formula, space group, system, functional, remark, result, expt.
ScTaS6 (scandium tantalum sulfide), "Pm, no. 6", -, SevenNet-l3i5+D3(BJ) (machine-learned potential), -, formation energy from the elements -1.13 eV per atom, -
arsenopyrite iron arsenic sulfide(0 1 0), -, 5.6 Å thin film, HSE06 hybrid DFT, doubtful, electron affinity 4.37 eV, -
ordered In1.5Ga0.5S3, "R3, no. 146", -, GGA-PBE, -, vt (polycrystal) 2.220 km s⁻¹; Debye temperature from elastic constants 266.2 K, -
Co2Si, Pnma, -, GGA-PBE, -, N(E) within ~0.4 eV of EF 0.978 states/eV per atom; electron spin polarization in an energy window around EF -8.14 %; highest spin magnetic moment among all atomic sites 0.412 μB, -
ordered Mg0.75Zn0.25O, "Pmm2, no. 25", "Li_Mg center (site 3 of 3), (010) biaxial strain ε = +0.75% ({0001} in hexagonal indices), 8.33% Li substitution", GGA-PBEsol, -, calculated widest band gap in the vicinity of the Fermi level 2.086 eV; calculated energy gap between occupied and unoccupied states 0.000 eV, -
NiClI, "R3m, no. 160", -, DFT-LDA, -, c44 7.25 GPa; highest spin magnetic moment among all atomic sites 1.176 μB, -
ZnSnCTe, R3m, "(11-20) surface, 5.7 Å film", GGA-PBEsol, -, mean NN distance 2.086 Å; vertical distance between the film's topmost and bottommost nuclei 4.678 Å; min. internuclear distance 1.439 Å, -
Te8S(1 0 0), "C2, no. 5", 7.4 Å thin film, GGA-PBEsol, -, mean NN distance 2.703 Å; vertical distance between the film's topmost and bottommost nuclei 5.651 Å; min. internuclear distance 2.430 Å, -
SnSi2Ge3N8, Pm, -, GGA-PBEsol, -, Sn–neighbour distance averaged over the 4 closest atoms 1.971 Å; Si–neighbour distance averaged over the 4 closest atoms 1.772 Å, -
Ba2SrCaZr4O12, I4/mmm, -, rigid-ion Morse (force field), -, volume per atom 14.5 Å³/atom, -
GaNbC2 (gallium niobium carbide), "P63mc, no. 186", "(10-10) face, 8.9 Å thin film", PET-OMat-S+D3(BJ) (machine-learned potential), -, surface energy 1.77 J m-2, -
alpha-tin monoxide, "P4/nmm, no. 129", -, r2SCAN+D3(BJ), -, N(E) within ~0.4 eV of EF 0.036 states/eV per atom, -
c-boron phosphide, -, "Se_P center, 1 out of 27", GGA-PBE, doubtful: it includes the strain energy of another functional's geometry, energy of substitution 2.36 eV, -
cubic barium ruthenate, -, -, GGA-PBE, -, a-axis lattice constant 4.042 Å; mass density 7.203 g/cm3; mean NN distance 2.188 Å; Ba–neighbour distance averaged over the 12 closest atoms 2.858 Å, a = 4.006 Å (powder X-ray diffraction)
ordered InSb0.25As0.75, "P-43m, no. 215", "V_As[0] center, 32-site supercell", GGA-PBEsol, doubtful, M_tot per cell 0.311 μB; highest spin magnetic moment among all atomic sites 0.011 μB, -
C2As2Te, P-3m1, "sheet, 2 layers", PBE+D3(BJ), -, E_vac − EF 4.62 eV, -